* PtIrW2 [Pmm2]: PBEsol density of states within about 0.2 eV of the Fermi energy 0.474 states/eV per atom, mean magnitude of the group velocity on the Fermi surface 5.528 10⁵ m/s, arithmetic mean of the Voigt and Reuss shear moduli 196.9 GPa, Hill Young's modulus E_H 496.8 GPa, intraband plasma frequency ω_p (isotropic average) 5.408 eV, direction-averaged ρλ 10.36 10⁻¹⁶ Ω m²
* hexagonal PdTe, +1.5% equibiaxial strain in (0001), other strain components zero: WC density of states within about 0.2 eV of the Fermi energy 0.519 states/eV per atom, mean magnitude of the group velocity on the Fermi surface 5.765 10⁵ m/s
* PtCd [P-6m2]: PBEsol density of states within about 0.2 eV of the Fermi energy 0.546 states/eV per atom, mean magnitude of the group velocity on the Fermi surface 6.791 10⁵ m/s, arithmetic mean of the Voigt and Reuss shear moduli 51.56 GPa, Hill Young's modulus E_H 140.2 GPa, elastic tensor component C11 217.8 GPa, elastic tensor component C12 123.9 GPa
* NiAs-type CuSn, +2.4% equibiaxial strain in (0001), other strain components zero: PBEsol density of states within about 0.2 eV of the Fermi energy 0.328 states/eV per atom, mean magnitude of the group velocity on the Fermi surface 11.17 10⁵ m/s, intraband plasma frequency ω_p (isotropic average) 8.088 eV, Drude plasma frequency for light polarized in the basal plane 8.411 eV, ħω_p,c 7.399 eV, direction-averaged ρλ 9.090 10⁻¹⁶ Ω m²
* fluorite-type In2Au: r²SCAN density of states within about 0.2 eV of the Fermi energy 0.335 states/eV per atom, mean magnitude of the group velocity on the Fermi surface 11.89 10⁵ m/s, intraband plasma frequency ω_p (isotropic average) 7.534 eV, direction-averaged ρλ 11.18 10⁻¹⁶ Ω m²
* fluorite-type LuH2 [Fm-3m]: LDA density of states within about 0.2 eV of the Fermi energy 0.196 states/eV per atom, mean magnitude of the group velocity on the Fermi surface 7.060 10⁵ m/s
* Zr2CB [P-3m1]: r²SCAN density of states within about 0.2 eV of the Fermi energy 0.398 states/eV per atom, mean magnitude of the group velocity on the Fermi surface 5.310 10⁵ m/s, arithmetic mean of the Voigt and Reuss shear moduli 109.3 GPa, Hill Young's modulus E_H 275.8 GPa, elastic tensor component C11 310.3 GPa, elastic tensor component C12 119.7 GPa
* V2CN [P-6m2]: PBEsol density of states within about 0.2 eV of the Fermi energy 0.545 states/eV per atom, mean magnitude of the group velocity on the Fermi surface 4.194 10⁵ m/s, arithmetic mean of the Voigt and Reuss shear moduli 107.0 GPa, Hill Young's modulus E_H 284.0 GPa, intraband plasma frequency ω_p (isotropic average) 5.214 eV, Drude plasma frequency for light polarized in the basal plane 3.827 eV
* C54 TiSi2 [Fddd], +0.75% uniaxial deformation along [010]: WC density of states within about 0.2 eV of the Fermi energy 0.365 states/eV per atom
* Ir2AgNi [P4/mmm]: PBE density of states within about 0.2 eV of the Fermi energy 1.397 states/eV per atom
* Pt2Si [I4/mmm], at 2.5 GPa: LDA density of states within about 0.2 eV of the Fermi energy 0.246 states/eV per atom, mean magnitude of the group velocity on the Fermi surface 10.58 10⁵ m/s
* B19 IrW, -0.75% isotropic strain within the (001) plane: r²SCAN density of states within about 0.2 eV of the Fermi energy 0.592 states/eV per atom, mean magnitude of the group velocity on the Fermi surface 5.999 10⁵ m/s, intraband plasma frequency ω_p (isotropic average) 6.792 eV, direction-averaged ρλ 7.301 10⁻¹⁶ Ω m², energy relative to the unstrained structure 3.987 meV/atom, average in-plane stress (tensile positive) -5.876 GPa
* Sb2AlP3 [I-4m2]: PBEsol density of states within about 0.2 eV of the Fermi energy 0.265 states/eV per atom
* hcp Cd [P63/mmc]: r²SCAN density of states within about 0.2 eV of the Fermi energy 0.196 states/eV per atom
* rutile-type IrO2, +2.4% isotropic strain within the (001) plane: r²SCAN density of states within about 0.2 eV of the Fermi energy 0.510 states/eV per atom, energy relative to the unstrained structure 17.43 meV/atom, average in-plane stress (tensile positive) 10.45 GPa
* ZrAlC2 [R-3m], lattice parameters set to HfZrC2 values: PBEsol density of states within about 0.2 eV of the Fermi energy 0.567 states/eV per atom, mean magnitude of the group velocity on the Fermi surface 4.428 10⁵ m/s, intraband plasma frequency ω_p (isotropic average) 5.351 eV, Drude plasma frequency for light polarized in the basal plane 5.686 eV, ħω_p,c 4.609 eV, direction-averaged ρλ 8.841 10⁻¹⁶ Ω m²
* Na [P63/mmc]: PBE density of states within about 0.2 eV of the Fermi energy 0.462 states/eV per atom, mean magnitude of the group velocity on the Fermi surface 10.64 10⁵ m/s, intraband plasma frequency ω_p (isotropic average) 6.052 eV, Drude plasma frequency for light polarized in the basal plane 6.047 eV, ħω_p,c 6.060 eV, direction-averaged ρλ 13.91 10⁻¹⁶ Ω m²; vs lab value: Na (Im-3m): plasma energy = 5.7 eV (by fitting optical data); Na (bcc, Im-3m): plasma energy = 5.71 eV (optical)
* Al6WNb [Cmmm]: PW91 density of states within about 0.2 eV of the Fermi energy 0.377 states/eV per atom
* TiO [P-6m2]: r2SCAN+rVV10 (remark: doubtful) density of states within about 0.2 eV of the Fermi energy 0.023 states/eV per atom
* AuCu3-type YIn3 [Pm-3m], at 2 GPa: LDA density of states within about 0.2 eV of the Fermi energy 0.431 states/eV per atom
* Pd [Fm-3m], -1% isotropic strain within the (001) plane: PBE density of states within about 0.2 eV of the Fermi energy 2.209 states/eV per atom, mean magnitude of the group velocity on the Fermi surface 2.780 10⁵ m/s, intraband plasma frequency ω_p (isotropic average) 7.094 eV, Drude plasma frequency for light polarized in the basal plane 7.103 eV, ħω_p,c 7.075 eV, direction-averaged ρλ 4.239 10⁻¹⁶ Ω m²; vs lab value: unstrained Pd (Fm-3m): plasma energy = 5.67 eV (from infrared Drude fit, optical), plasma energy = 6.5 eV (crystalline, Drude range up to 0.16 eV, damping 0.16 eV, optical), plasma energy = 5.46 eV (Drude fit by eye to infrared optical constants)
* Ru3Pt [Pmmm], lattice parameters set to PtCu3 values: WC density of states within about 0.2 eV of the Fermi energy 0.882 states/eV per atom, mean magnitude of the group velocity on the Fermi surface 5.431 10⁵ m/s
* Ta2Si [I4/mcm], at p = 16 GPa: PBEsol density of states within about 0.2 eV of the Fermi energy 0.525 states/eV per atom, intraband plasma frequency ω_p (isotropic average) 3.491 eV, Drude plasma frequency for light polarized in the basal plane 3.158 eV, ħω_p,c 4.075 eV, direction-averaged ρλ 17.40 10⁻¹⁶ Ω m², (ρλ)_ab 19.26 10⁻¹⁶ Ω m²
* B1 ZrN, at p = 5 GPa: optB88-vdW density of states within about 0.2 eV of the Fermi energy 0.334 states/eV per atom, mean magnitude of the group velocity on the Fermi surface 10.15 10⁵ m/s, intraband plasma frequency ω_p (isotropic average) 8.788 eV, direction-averaged ρλ 6.630 10⁻¹⁶ Ω m²; vs lab value: ZrN (Fm-3m): plasma energy = 7.35 eV (film, 295 K, Drude-Lorentz fit to published optical spectra)